{"compound": "NiPdMn2", "space_group": "I4/mmm", "method": "LAK", "remark": "not the ground state", "net magnetization [Bohr magnetons per atom]": 2.26}
{"compound": "GdYN2", "space_group": "P4/mmm", "system": "(110) surface, 9.8 Å film", "method": "GGA-PBEsol", "net magnetization [Bohr magnetons per atom]": 1.75}
{"compound": "Fe3Ni2", "space_group": "No. 166", "method": "GGA-PBE", "net magnetization [Bohr magnetons per atom]": 1.83, "expt.": "Fe0.6Ni0.4 (alloy, Fm-3m): saturation moment per atom 1.78 μB (magnetisation)"}
{"compound": "CdMnCl4", "space_group": "P2/m", "method": "rev-vdW-DF2", "net magnetization [Bohr magnetons per atom]": 0.83}
{"compound": "VO2", "system": "(001) film, about 7 Å thick, with Nb for the outermost V", "method": "GGA-PBE", "net magnetization [Bohr magnetons per atom]": 0.20}
{"compound": "NaCrS2", "space_group": "No. 164", "method": "HSE03", "net magnetization [Bohr magnetons per atom]": 0.75}
{"compound": "Cu", "system": "thin (111)-oriented layer, ~8 Å thick, outermost Cu replaced by Fe", "method": "GGA-PBEsol", "net magnetization [Bohr magnetons per atom]": 1.29}
{"compound": "MnP2SnS6", "space_group": "No. 5", "method": "rev-vdW-DF2", "net magnetization [Bohr magnetons per atom]": 0.50}